First-principles data

We ran HSE06+D3 on tetragonal Cu2HgI4 in P-42m, tetragonal and found that its calculated least direct gap is 1.57 eV, its density is 6.32 g/cm³ and its energy above competing phases is 6 meV/atom. As measured, Cu2HgI4 (I-42m) has a band gap of 1.96 eV (film, optical measurement). As measured, Cu2HgI4 (β, cubic) has a density of 6.102 g/cm³. We ran DFT (r2SCAN) on glaserite-type K1.5Na0.5SeO4 and found that its calculated band gap is 4.70 eV. When orthorhombic K2ZnO2 in Ibam, orthorhombic is calculated with DFT (r2SCAN), the energy of formation is -1.48 eV per atom. When cubic Ba2AuScO6 in Fm-3m, cubic is calculated with DFT (r2SCAN), the energy of formation is -2.31 eV per atom.